PBE0@PBE predicts that wurtzite GaP (#186) (uniaxial [11-20] strain of -1.2%) has a calculated energy band gap of 2.72 eV. When GaP (P63mc) is measured, the band gap is 2.19 eV (nanostructure, film, 10 K, photoluminescence excitation). PET-OMat-S (machine-learned potential) predicts that Ag₂In₃ (#164) has a K0 of 53 GPa.